Computed values

With GW (G0W0 from PBE), we obtain for cubic lithium oxide (space group Fm-3m, no. 225) (+3.6% equibiaxial strain in (001), other strain components zero) a calculated Eg (direct) of 6.959 eV.

With LAK, we obtain for monoclinic ordered In0.125Ga0.75Al0.125N (space group Cm, no. 8) (uniaxial strain ε = +1.5% along [100]) a calculated Eg (direct) of 2.191 eV.

With HSE06@PBE, we obtain for orthorhombic SnCN2H5Br3 (space group Amm2, no. 38) (lattice fixed to that of SnCN2H5I3) a calculated Eg (direct) of 2.450 eV.

Calculations on BeZn3Te4 (space group Cm) (+2% uniaxial strain along [001]) with DFT (PBE) yield a calculated Eg (direct) of 1.485 eV.

Calculations on h-boron nitride (+3% biaxial strain parallel to (0001)) with DFT-LDA yield a calculated Eg (direct) of 3.198 eV. In the lab, BN (hexagonal (h-BN), P63/mmc) shows a smallest direct gap of 6.45 eV (film, doped, 300 K, photocurrent excitation spectroscopy).

Calculations on Ga4SeS3 (space group P3m1) (+1.5% biaxial strain in the (0001) plane) with PBE+D3 yield a calculated Eg (direct) of 0.980 eV.

Calculations on InScNP (space group P3m1) (+2.25% biaxial strain in the (0001) plane) with GLLB-SC yield a calculated Eg (direct) of 2.196 eV.

Calculations on trigonal ordered CdSe0.5Te0.5 (space group P3m1, no. 156) (+0.8% biaxial strain parallel to (0001)) with HSE06 hybrid DFT yield a calculated Eg (direct) of 1.162 eV.

Calculations on Ge13Si (space group R3m) (+1.5% biaxial strain in the (10-10) plane) with r2SCAN meta-GGA yield a calculated Eg (direct) of 0.193 eV.

Calculations on moissanite-6H (silicon carbide) with DFT (PBE) yield a calculated Eg (direct) of 3.121 eV. As measured, SiC (3C, F-43m) has a smallest direct gap of 6.0 eV (298 K).

With SCAN, we obtain for trigonal ordered LiGa0.5Al0.5O2 (space group P-3m1, no. 164) a calculated Eg (direct) of 3.795 eV.

With GLLB-SC, we obtain for trigonal YGa2Al3N6 (space group P3m1, no. 156) (+3% equibiaxial strain in (11-20), other strain components zero) a calculated Eg (direct) of 3.204 eV.

Calculations on cubic ordered Mg0.5Zn0.5Ga2O4 (space group F-43m, no. 216) with revPBE yield a calculated Eg (direct) of 3.196 eV. As measured, Mg0.5Zn0.5Ga2O4 (alloy, spinel, Fd-3m) has an optical gap of 4.75 eV (single crystal, optical absorption).

With HSE06 hybrid DFT, we obtain for tetragonal Ag2HgSnSe4 (space group I-42m, no. 121) a calculated Eg (direct) of 0.332 eV.

Calculations on orthorhombic ordered Ge0.5Si0.5O2 (space group Cmmm, no. 65) (uniaxial strain ε = +3% along [010]) with DFT-LDA yield a calculated Eg (direct) of 2.631 eV.

With HSE03, we obtain for hexagonal Sc2H3P3O9 (space group P63/m, no. 176) a calculated Eg (direct) of 6.425 eV.

Calculations on BaAl2SnO6 (space group R32) (at 5 GPa) with HSE06@PBE yield a calculated Eg (direct) of 1.714 eV.

With HSE06@PBE, we obtain for orthorhombic yttrium niobate (space group Cmmm, no. 65) a calculated Eg (direct) of 4.452 eV. As measured, YNbO4 (monoclinic fergusonite, C2/c) has a band gap of 4.55 eV (powder, UV-vis diffuse reflectance).

Calculations on KAs4O6I (space group P6/mmm) (+1.5% biaxial strain in the (0001) plane, other dimensions held) with HSE06@PBE yield a calculated Eg (direct) of 3.560 eV.

Calculations on SrAl2SnO6 (space group R32) with r2SCAN meta-GGA yield a calculated Eg (direct) of 1.272 eV.

Calculations on Bi2Sb2SeTe5 (space group Pm) with HSE06@PBE yield a calculated Eg (direct) of 0.842 eV.

With r2SCANh, we obtain for tetragonal ordered Cd0.5Hg0.5Te (space group P-4m2, no. 115) a calculated Eg (direct) of 0.831 eV.

With GW (G0W0 from PBE), we obtain for tetragonal RbSnBr2I (space group P4/mmm, no. 123) a calculated Eg (direct) of 0.878 eV.

Calculations on Al6P5As (space group P3m1) with r2SCAN+rVV10 yield a calculated Eg (direct) of 2.406 eV.

Calculations on hexagonal ordered In0.5Ga0.5S (space group P-6m2, no. 187) (+2% biaxial strain parallel to (0001)) with HSE06 hybrid DFT yield a calculated Eg (direct) of 1.543 eV.

With DFT (PBEsol), we obtain for trigonal YInAlN3 (space group P3m1, no. 156) a calculated Eg (direct) of 1.894 eV.

Calculations on trigonal indium oxide (space group P-3m1, no. 164) with GW (G0W0 from PBE) yield a calculated Eg (direct) of 1.434 eV. Measurements on In2O3 (cubic bixbyite, Ia-3) find a band gap of 2.7 eV (single crystal, photoemission).

With r2SCAN meta-GGA, we obtain for a sheet of GST124 a calculated Eg (direct) of 0.612 eV.

With DFT (PBEsol), we obtain for Ba2SrSeO6 (space group Fm-3m) a calculated Eg (direct) of 2.663 eV.

Calculations on orthorhombic BaPbSn2O6 (space group Amm2, no. 38) (+0.5% biaxial strain parallel to (001)) with HSE06 hybrid DFT yield a calculated Eg (direct) of 3.305 eV.

Calculations on rhombohedral BaSr2P2O8 (space group R-3m, no. 166) (+1.5% biaxial strain parallel to (0001)) with DFT-LDA yield a calculated Eg (direct) of 5.164 eV.

With RPBE, we obtain for tetragonal ordered LiTa0.5Nb0.5O3 (space group P4/m, no. 83) a calculated Eg (direct) of 2.496 eV.